Task: estimate the r²SCAN+rVV10 result for AlTcI₃Cl₄ [P6₃mc].
Answer: average volume per atom 29.4 Å³/atom

In experiments on VO2 (P21/c), the volume is 9.84 Å³/atom (diffraction).
Q: What does r²SCAN+U give for VO₂ [Pna2₁]?
A: The average volume per atom is 11.0 Å³/atom.

Task: estimate the r²SCAN result for LaPt₂Si₂ [I4/mmm].
Answer: average volume per atom 18.7 Å³/atom

Task: estimate the r²SCAN+rVV10 result for LuGeSe₃ [R3̄].
Answer: average volume per atom 26.3 Å³/atom

Q: What does r²SCAN give for YPt₂Al [Fm3̄m]?
A: The average volume per atom is 17.9 Å³/atom.

Q: What does r²SCAN give for NbRe₂B₆ [Cmcm]?
A: The average volume per atom is 9.5 Å³/atom.

Measurements on SrCO3 (Pnma) find a volume of 12.84 Å³/atom (diffraction).
Task: estimate the r²SCAN result for SrCO₃ [P2₁2₁2₁].
Answer: average volume per atom 14.1 Å³/atom

Task: estimate the r²SCAN result for LiYTe₂ [P3m1].
Answer: average volume per atom 31.7 Å³/atom

In experiments on PbBi2S4 (Pnma), the volume is 25.03 Å³/atom (diffraction).
Q: What does r²SCAN+rVV10 give for PbBi2S4 [C2/m]?
A: The average volume per atom is 26.3 Å³/atom.

Experiment gives Ba2Ge (Pnma) a volume of 38.42 Å³/atom (diffraction).
Q: What does r²SCAN+rVV10 give for Ba₂Ge [P6̄2m]?
A: The average volume per atom is 37.8 Å³/atom.

Task: estimate the r²SCAN result for EuNiCuP₂ [I4̄m2].
Answer: average volume per atom 15.1 Å³/atom

Task: estimate the r²SCAN+rVV10 result for LaH(CN₂) [Cmcm].
Answer: average volume per atom 13.1 Å³/atom